Computed values

Q: What does PET-MAD-S 1.6 (machine-learned potential) give for the Y-Pt-Ag compound YPtAg in P2₁/m, No. 11?
A: The volume is 20 Å³ per atom.

As measured, La2CuO4 (Cmce) has a volume of 13.58 Å³/atom (diffraction).
Q: What does DFT (PBEsol) give for T′-phase lanthanum cuprate?
A: The volume is 14 Å³ per atom.

Q: What does DFT (r2SCAN) give for YbSb₂O₄Cl in P4/mmm, No. 123?
A: The volume is 15 Å³ per atom.

Task: estimate the DFT (PBEsol) result for the Sr-Zn-Hg-Al compound Sr₂Zn₂HgAl in P-6m2, No. 187.
Answer: volume 26 Å³ per atom

Q: What does DFT (r2SCAN) give for the Ti-Ni compound Ti₁₃Ni₂ in P-1, No. 2?
A: The volume is 16 Å³ per atom.

Task: estimate the PET-MAD-S 1.6 (machine-learned potential) result for the Zr-Ti-V-Ir compound ZrTiV₃Ir in R3m, No. 160.
Answer: volume 16 Å³ per atom

Task: estimate the HISS result for the Pt-Zn compound PtZn₈ in I4/mmm, No. 139.
Answer: volume 14 Å³ per atom

Q: What does hybrid DFT (HSE06) give for Ba₂Ag₂SeTeF₂ in P4mm, No. 99?
A: The volume is 24 Å³ per atom.

Q: What does hybrid DFT (HSE06) give for Al₃PAs₂ in P6₃mc, No. 186?
A: The volume is 22 Å³ per atom.

Q: What does DFT (PBEsol) give for ordered BaAs₁.₅P₁.₅ in Cm, No. 8?
A: The volume is 25 Å³ per atom.

When LaCuGa3 (I4mm) is measured, the volume is 19.17 Å³/atom (293 K, diffraction).
Q: What does DFT (PBEsol) give for the La-Cu-Ga compound LaCuGa₃ in Fmm2, No. 42?
A: The volume is 19 Å³ per atom.

Task: estimate the DFT (r2SCAN) result for the Pd-Ag compound Pd₄Ag in R-3m, No. 166.
Answer: volume 15 Å³ per atom

Task: estimate the DFT (r2SCAN) result for BaAuO2 in R-3m.
Answer: volume 23 Å³ per atom

Q: What does DFT (r2SCAN) give for the Zr-In-Al compound Zr₃In₂Al in P4/mmm, No. 123?
A: The volume is 21 Å³ per atom.

Task: estimate the AM05 result for MgHgZnTe3 in Imm2.
Answer: volume 33 Å³ per atom

Q: What does DFT (PBEsol) give for the Ca-Mg-Y compound CaMg₆Y₂ in P6/mmm, No. 191?
A: The volume is 26 Å³ per atom.

Q: What does r2SCAN-L give for Cs₂InBiI₆ (cesium indium bismuth iodide) in Fm-3m, No. 225?
A: The volume is 50 Å³ per atom.

Task: estimate the PET-OMat-S (machine-learned potential) result for the Mg-Cd-Hf-Bi compound MgCdHf₂Bi₂ in Cmcm, No. 63.
Answer: volume 25 Å³ per atom

Task: estimate the DFT (r2SCAN) result for HgIn2PbBr4 in C2/m.
Answer: volume 33 Å³ per atom

Q: What does DFT (r2SCAN) give for FeRu3Ga4 in P4/mmm?
A: The volume is 13 Å³ per atom.

Q: What does PET-MAD-S 1.6 (machine-learned potential) give for Rh₅Zn₄Si (rhodium zinc silicide) in P4/mmm, No. 123?
A: The volume is 13 Å³ per atom.

Task: estimate the r2SCAN+SOC result for the Ta-W-Mo compound Ta₃WMo₂ in Cmmm, No. 65.
Answer: volume 17 Å³ per atom

Task: estimate the DFT (PBEsol) result for SrSn₂O₃ (strontium tin oxide) in Cmcm, No. 63.
Answer: volume 18 Å³ per atom

Q: What does DFT (r2SCAN) give for the Mg-Pd-Zn compound MgPd₅Zn₂ in I4/mmm, No. 139?
A: The volume is 15 Å³ per atom.